Hf2CSe MAX phase: theory against experiment

Lattice constant a
- calculated, r2SCAN: 3.435 Å
- measured: 3.42 Å (powder, 303 K, X-ray diffraction)

Lattice constant c
- calculated, r2SCAN: 12.41 Å
- measured: 12.384 Å (powder, 303 K, X-ray diffraction)